With PBEsol, we obtain for VCu7 (Fm-3m) an elastic constant C44 of 86.48 GPa, a largest spin moment on one atom of 2.035 μB, a Poisson's ratio (Hill average) of 0.352, a longitudinal speed of sound in a polycrystal of 5.126 km/s, a transverse speed of sound in a polycrystal of 2.449 km/s and an elastic Debye temperature of 360.1 K.
With PBEsol, we obtain for MoPt2-type VPt2 (Immm) a volume of 14 Å³/atom. In experiments on it, the volume is 14.39 Å³/atom (diffraction).
Calculations on NiAlSn (F-43m) with PBEsol yield a density of states within about 0.2 eV of the Fermi level of 0.334 states/eV per atom, a mean Fermi velocity of 9.663 10⁵ m/s, a shear modulus (Hill average) of 54.30 GPa, a Young's modulus (Hill average) of 140.9 GPa, an elastic constant C11 of 188.7 GPa and an elastic constant C12 of 79.65 GPa.
Calculations on C10HgMn2O10 (P-1) (at 4.5 GPa) with r2SCAN (remark: doubtful) yield a mean electron effective mass of 2.39 m_e.
With PBEsol, we obtain for FeRhPt (P4/nmm) a formation energy of -0.1 eV/atom.
Calculations on SnAt2 (P63mc) with mBJ+SOC yield a calculated band gap of 1.0 eV.
Calculations on K4ThS4 (C2/m) with SCAN yield a mean electron effective mass of 0.69 m_e.
Calculations on In4Ga2P5As (P3m1) (+3% [1-100] uniaxial strain) with r2SCAN yield an energy relative to the unstrained cell of 6.544 meV/atom and a uniaxial stress, positive in tension of 2.927 GPa.
Calculations on 9R-ZnS (R3m) with r2SCAN yield a calculated smallest direct gap of 2.752 eV. Experiment gives ZnS (cubic, F-43m) a band gap of 3.68 eV (298 K).
With r2SCAN+D3(BJ), we obtain for C2H4N2S2 (P21/c) (under 1 GPa) a mean electron effective mass of 1.41 m_e.
Calculations on Mg4Zn3O7 (R3m) with r2SCAN yield a mean electron effective mass of 0.37 m_e.
Calculations on Ga5Al2Sb7 (I-4m2) (+1.2% [001] uniaxial strain) with PET-MAD-S 1.6+D3(BJ) (machine-learned potential) yield an energy relative to the unstrained cell of 0.609 meV/atom and a uniaxial stress, positive in tension of 0.591 GPa.
With HSE06, we obtain for delafossite-type CuNbN2 (remark: doubtful) a formation energy of -0.5 eV/atom.
Calculations on Pt7Ag (Fm-3m) with PBEsol yield a Poisson's ratio (Hill average) of 0.360, a longitudinal speed of sound in a polycrystal of 4.311 km/s, a transverse speed of sound in a polycrystal of 2.017 km/s and an elastic Debye temperature of 273.2 K.
With TM, we obtain for UNiGa5 (P4/mmm) (remark: not the ground state) a density of states within about 0.2 eV of the Fermi level of 0.720 states/eV per atom and a spin polarisation near the Fermi level of 34.98 %.
With HSE06, we obtain for WSe3 (P4/mbm) a calculated smallest direct gap of 1.217 eV.